Task: estimate the r2SCAN result for LaYRh2Ge4 (C2/m).
Answer: lattice constant a 16.67 angstrom, unit cell dimension b 8.922 angstrom and unit-cell parameter c 4.361 angstrom

Q: What does HSE06 give for a neutral Te-on-S antisite defect in trigonal Pb6S2Se3Te (P-3m1) (48-site supercell)?
A: The mean radial displacement of the defect's first coordination shell (positive outward) is 0.142 angstrom and the maximum displacement of a host atom from its unrelaxed position is 0.176 angstrom.

Task: estimate the PET-MAD-S 1.6 (machine-learned potential) result for trigonal BiInAuAgSn (P3m1).
Answer: ω_max(Γ) of the simulation cell 173.7 cm-1

Task: estimate the BEEF-vdW result for Cs substituting for K in K2HfNbO6 (Fm-3m) (1 in 8) (remark: doubtful: it includes the strain energy of another functional's geometry).
Answer: substitution energy 1.23 eV

Task: estimate the SG4 result for substitutional Sr on the La site (16-fold site) in tetragonal Zn2Pd5La2 (P4/mmm) (sublattice concentration 1/8).
Answer: N(E) within ~0.4 eV of EF 0.399 states/eV per atom

Q: What does r²SCAN+D3(BJ) give for the (110) surface of cubic SnAuLa (F-43m) (thickness t = 4.9 Å)?
A: The specific surface energy is 1.20 J/m^2.

Q: What does LDA give for the (110) surface of tetragonal Al2Ir3Mo (P4/mmm) (thickness t = 6.1 Å)?
A: The N(E) within ~0.2 eV of EF is 0.763 states/eV per atom.

Task: estimate the HSE06 result for monoclinic SnSi4C2Ge3 (Cm).
Answer: N(E) within ~0.4 eV of EF 0.112 states/eV per atom

Q: What does LDA give for a neutral Sn vacancy defect (site 1 of 2) in monoclinic SnGe7 (Pm) (32-site supercell)?
A: The N(E) within ~0.4 eV of EF is 0.167 states/eV per atom.

Task: estimate the PET-OMAD-S (machine-learned potential) result for substitutional As on the Sc site (8-fold site) in hexagonal Sc5Si3 (P6_3/mcm) (sublattice concentration 1/20).
Answer: substitution energy 1.41 eV

Task: estimate the LDA result for substitutional Zn on the Ge site in alpha-germanium(II) selenide (sublattice concentration 1/16) (remark: doubtful: it includes the strain energy of another functional's geometry).
Answer: substitution energy -0.08 eV

Task: estimate the PBEsol result for Ag substituting for Pd in SrPdSi (P213) (1 in 16).
Answer: N(E) within ~0.4 eV of EF 0.332 states/eV per atom

Task: estimate the PBEsol+DMFT result for the (100) surface of HfMo2Ga2 (P4/mbm) (10.3 Å film).
Answer: largest long-lived d-shell local moment in the paramagnetic state 0.231 μB, highest instantaneous on-site magnetic moment of the d electrons 1.844 μB and quasiparticle mass enhancement factor m*/mb 1.125

Q: What does r2SCAN give for the (100) surface of orthorhombic PbO2 (plumbic oxide) (Pnma) (thickness t = 16.3 Å)?
A: The electron affinity is 7.14 eV.

Q: What does PBEsol give for monoclinic ZnBaSeS (P2/m)?
A: The K0 is 28 GPa.

Q: What does HSEsol give for the (110) surface of tetragonal IrTaHf2 (P4/mmm) (thickness t = 9.2 Å) (remark: doubtful: it includes the strain energy of another functional's geometry)?
A: The specific surface energy is 2.13 J/m^2.

Task: estimate the M11 result for monoclinic CuNaRbAs (P2_1/m).
Answer: calculated band gap 5.61 eV

Task: estimate the r²SCAN-L result for substitutional N on the O site (next to 1 Sn) in monoclinic CaSnO3 (calcium metastannate) (P2_1/c) (sublattice concentration 1/24).
Answer: calculated largest gap near EF 1.290 eV and calculated highest occupied to lowest unoccupied eigenvalue gap 1.290 eV
In experiments on undoped CaSnO3 (Pnma), the band gap is 4.6 eV (powder, diffuse reflectance).

Q: What does PBEsol+SOC give for Fe6NiPtN2 (Fm-3m)?
A: The magnetization M is 1.60 Bohr magnetons per atom.

Q: What does r²SCAN+rVV10 give for a neutral Li-on-P antisite defect in monoclinic LiCoPO4 (lithium cobalt(II) phosphate) (C2/c) (42-atom supercell, referenced to the pure elements)?
A: The formation energy is 5.89 eV.

Q: What does r²SCAN+rVV10 give for substitutional Pt on the Ru site in orthorhombic Ru2Cl5I (Amm2) (sublattice concentration 1/8)?
A: The substitution energy is 0.79 eV.

Q: What does WC give for ScPt2Zn (I-4m2)?
A: The N(E) within ~0.2 eV of EF is 0.339 states/eV per atom and the Fermi velocity averaged over the Fermi surface is 5.737 10⁵ m/s.

Q: What does PET-OMAD-S (machine-learned potential) give for the (100) surface of tetragonal YSrSb (I4/mmm) (thickness t = 9.5 Å)?
A: The specific surface energy is 0.67 J/m^2.

Task: estimate the SevenNet-0 (machine-learned potential) result for a neutral O vacancy defect (site 2 of 3) in tetragonal Rh2Ba3O7 (I4/mmm) (24-atom supercell, referenced to the pure elements).
Answer: formation energy 2.45 eV